{"formula": "Hf2SnGeO8", "sg": "Immm", "xc": "PBE", "hole conductivity effective mass (directional harmonic mean) [m_0]": 1.707}
{"formula": "SiGeO4", "sg": "P63mc", "xc": "PBEsol0", "remark": "doubtful: it includes the strain energy of another functional's geometry", "ΔE_mix vs. P63/mmc SiO2 and P63/mmc GeO2 [meV atom⁻¹]": 3.014}
{"formula": "Pt", "case": "neutral Pt vacancy, 27-atom cell, from the pure elements", "xc": "PW91", "remark": "doubtful: it includes the strain energy of another functional's geometry", "energy of formation [eV]": 0.7, "expt.": "Pt (Fm-3m): vacancy formation energy = 1.4 eV (quenched-in resistivity)"}
{"formula": "Ti2TaWCo8", "sg": "P3m1", "xc": "MACE-MPA-0 (machine-learned potential)", "bulk modulus [GPa]": 202}
{"formula": "ZnHgTe2", "sg": "R3m", "case": "(11-20) surface, 11.3 Å film", "xc": "PBE", "IP [eV]": 5.1}
{"formula": "In4TeSeS2", "sg": "R3m", "case": "As substituting for Te, 1 in 4", "xc": "PBE+D3(BJ)", "a-axis length [Å]": 3.984, "lattice constant c [Å]": 49.84, "average nearest-neighbor distance at the 3-coordinate dopant site [Å]": 2.648, "atomic volume change ΔΩ/Ω_0 [%]": -1.678}
{"formula": "Hf4N3", "sg": "I4/mmm", "xc": "PBE", "V/N [Å³ per atom]": 13}
{"formula": "CoNiSi4", "sg": "R-3m", "xc": "LDA", "mean density of states in a window of roughly ±0.2 eV centred on E_F [states/eV per atom]": 0.173}
{"formula": "HfZrC2", "sg": "P4/mmm", "case": "(110) face, 9.4 Å film", "xc": "PBE", "γ_surf [J/m2]": 1.7}
{"formula": "Ti2SiGe", "sg": "P21/m", "case": "(010) surface, 9.1 Å film", "xc": "LDA", "mean density of states in a window of roughly ±0.2 eV centred on E_F [states/eV per atom]": 0.548}
{"formula": "BaCu2Ga", "sg": "R-3m", "case": "(11-20) face, 6.5 Å film", "xc": "SevenNet-l3i5 (machine-learned potential)", "γ_surf [J/m2]": 0.6}
{"formula": "Hf2Co3GeSi3", "sg": "Amm2", "xc": "MACE-MPA-0 (machine-learned potential)", "E_form [eV atom⁻¹]": -0.5}
{"formula": "WMoSSe3", "sg": "Pmn21", "case": "Fe dopant on a Mo site, 1 in 4", "xc": "vdW-DF-cx", "total spin magnetic moment of the cell [Bohr magnetons]": 2, "largest atomic spin magnetic moment [Bohr magnetons]": 2.098}
{"formula": "K4BePAs", "sg": "R3m", "case": "(11-20) face, 11.3 Å film", "xc": "PBE", "IP [eV]": 2.7}
{"formula": "Y3ThN4", "sg": "Pm-3m", "xc": "PET-MAD-S 1.6 (machine-learned potential)", "bulk modulus [GPa]": 146}
{"formula": "hcp Sr", "sg": "P63/mmc", "case": "(10-10) surface, 10.8 Å film", "xc": "PBEsol", "γ_surf [J/m2]": 0.4}
{"formula": "Nb2W3Mo2", "sg": "C2/m", "xc": "PET-OMat-S (machine-learned potential)", "E_form [eV atom⁻¹]": -0.1}
{"formula": "CaZnF4", "sg": "Cmmm", "xc": "PBE0@PBE", "computed smallest valence-to-conduction band gap at the same k-point [eV]": 8.407}
{"formula": "B2 AgY", "case": "(110) face, 12.7 Å film", "xc": "r2SCAN", "computed electronic band gap [eV]": 0.0, "expt.": "bulk AgY (B2 (CsCl type), Pm-3m): band gap = 0 eV (a metal, no gap)"}
{"formula": "InBF4", "sg": "Pnma", "case": "neutral F monovacancy (site 2 of 3), 24-atom cell, from the pure elements", "xc": "PBE", "energy of formation [eV]": 5.8}
{"formula": "Pt4SiGe3", "sg": "Pm", "case": "Ag dopant on a Pt site (site 3 of 4), 25% Ag", "xc": "PBEsol", "mean density of states in a window of roughly ±0.4 eV centred on E_F [states/eV per atom]": 0.325}
{"formula": "PtSnMoSe6", "sg": "R3", "case": "sheet, 1 layer", "xc": "r²SCAN+rVV10", "computed smallest valence-to-conduction band gap at the same k-point [eV]": 0.506}
{"formula": "cristobalite-type BPO4", "case": "neutral B monovacancy, 30-atom cell, from the pure elements", "xc": "PBEsol", "energy of formation [eV]": 11.7}
{"formula": "3R-InSe", "case": "sheet, 1 layer", "xc": "PBE+D3(BJ)", "hole conductivity effective mass (directional harmonic mean) [m_0]": 3.671}
{"formula": "LuOCl", "sg": "P4/nmm", "xc": "PBE", "ε(0)": 27}
{"formula": "Hf3TiC2N2", "sg": "R3m", "case": "Zr substituting for Hf (site 1 of 3), 16.7% Zr", "xc": "PBE", "mean density of states in a window of roughly ±0.4 eV centred on E_F [states/eV per atom]": 0.260}
{"formula": "CdI2-type MnI2", "case": "sheet, 3 layers", "xc": "r2SCAN", "remark": "not the ground state", "conduction band minimum below the vacuum level [eV]": 3.8}
{"formula": "Cd2AsP3", "sg": "C2", "case": "neutral P monovacancy (next to 2 P), 24-atom cell, from the pure elements", "xc": "LDA", "remark": "doubtful: it includes the strain energy of another functional's geometry", "energy of formation [eV]": 2.1}
{"formula": "CsCl-type CoSi", "sg": "Pm-3m", "xc": "PBE", "largest atomic spin magnetic moment [Bohr magnetons]": 0.583}
{"formula": "Pt5Rh3", "sg": "I4/mmm", "xc": "r2SCAN", "remark": "doubtful", "ΔE_mix vs. Fm-3m Rh and Fm-3m Pt [meV atom⁻¹]": -16.70}
{"formula": "NiWO4", "sg": "P2/c", "xc": "PBEsol", "V/N [Å³ per atom]": 10, "expt.": "volume = 10.65 Å³/atom (diffraction)"}
{"formula": "orpiment (As2S3)", "xc": "r²SCAN+D3(BJ)", "a-axis length [Å]": 4.281, "length of lattice vector b [Å]": 9.609, "lattice constant c [Å]": 12.17, "theoretical density [g/cc]": 3.475, "mean distance to the closest neighbouring atom [Å]": 2.265, "β angle of the conventional unit cell [deg]": 110.1, "expt.": "a = 4.263, b = 9.606, c = 12.184 Å (monoclinic alpha (orpiment), 300 K, P21/c setting, synchrotron powder XRD, on the paper's own axes), density = 3.48 g/cm³ (orpiment)"}